Calculated properties

r²SCAN run on Zn4AlGaO7 (P6_3/mmc, no. 194) finished: unit cell dimension a = 3.165 Å, cell length c = 33.01 Å, ρ_calc = 5.454 g/cm^3, average nearest-neighbor distance ⟨d_NN⟩ = 1.946 Å, shortest center-to-vertex distance in the Zn coordination polyhedron = 1.957 Å, maximum first-shell bond length around zinc = 1.976 Å
r2SCANh run on K2Fe2AlGaH12 (C2, no. 5), (001) in-plane biaxial strain of -1.5% finished: theoretical E_g^dir = 2.912 eV
r2SCAN+D3(BJ) run on Hf2Sn3Se10 (C2/m, no. 12), (001) in-plane biaxial strain of +1.5% finished: unit cell dimension a = 14.24 Å, lattice parameter b = 3.843 Å, cell length c = 14.62 Å, ρ_calc = 6.242 g/cm^3, average nearest-neighbor distance ⟨d_NN⟩ = 2.694 Å, shortest center-to-vertex distance in the Se coordination polyhedron = 2.677 Å
r²SCAN run on Mg6BiSbN (F-43m) finished: unit cell dimension a = 8.936 Å, ρ_calc = 4.566 g/cm^3, average nearest-neighbor distance ⟨d_NN⟩ = 2.389 Å, shortest center-to-vertex distance in the Sb coordination polyhedron = 3.160 Å, maximum first-shell bond length around antimony = 3.160 Å
r2SCAN+rVV10 run on Ta5WMn4 (P4/mmm, no. 123) finished: E_form = -0.1 eV per atom
PBEsol run on LaRuC2 (P4_1, no. 76) finished: theoretical electronic band gap = 0.0 eV
PBEsol run on Pd8Li (I4/mmm, no. 139) finished: near-Fermi-level density of states (DOS, window half-width ≈ 0.2 eV) = 1.293 states/eV per atom, arithmetic mean of the Voigt and Reuss shear moduli = 63.28 GPa, VRH-averaged elastic modulus E = 169.6 GPa, C11 = 284.7 GPa, C12 = 95.59 GPa, C13 = 150.7 GPa
PBEsol run on Ta4RhSi (I422) finished: ρ_calc = 14.50 g/cm^3, average nearest-neighbor distance ⟨d_NN⟩ = 2.619 Å, unit cell dimension a = 6.230 Å, cell length c = 5.046 Å, average Si-site bond length (10 nearest neighbors) = 2.638 Å
r²SCAN run on RhCoAl2 (Fm-3m, no. 225) finished: C44 = 133.5 GPa, ν (Hill average) = 0.273, longitudinal sound speed in the polycrystalline material = 6.955 km/s, polycrystalline transverse sound velocity = 3.889 km/s, Debye temperature Θ_D from the average sound velocity = 558.4 K
HSE06 run on SiSb4Se7 (P-3m1) (remark: doubtful) finished: theoretical electronic band gap = 0.4 eV
SOGGA11 run on Mo4TaN4 (I4/m) finished: average volume per atom = 11 A^3/atom
vdW-DF-cx+U run on Sc2TiVO6 (R3, no. 146) (remark: not the ground state) finished: maximum site-projected spin moment = 2.553 μB
rigid-ion Morse (force field) run on Ca2GeO4 (I4/mmm, no. 139), at 16 GPa finished: average volume per atom = 11 A^3/atom; vs experiment: Ca2GeO4 (Pnma) at ambient pressure: volume 14.46 Å³/atom (295 K, diffraction)
r²SCAN run on KNaMnCl6 (P312) finished: E_form = -1.6 eV per atom
LDA run on LaMnTiSn2 (I-4m2) (remark: doubtful) finished: near-Fermi-level density of states (DOS, window half-width ≈ 0.2 eV) = 0.745 states/eV per atom, DOS spin polarization near E_F = -27.76 %, C11 = 99.18 GPa, C12 = 69.75 GPa, C13 = 69.00 GPa, C33 = 143.2 GPa
PBEsol run on NbAg3 (P4/nmm, no. 129), -1.5% [001] uniaxial strain finished: average volume per atom = 17 A^3/atom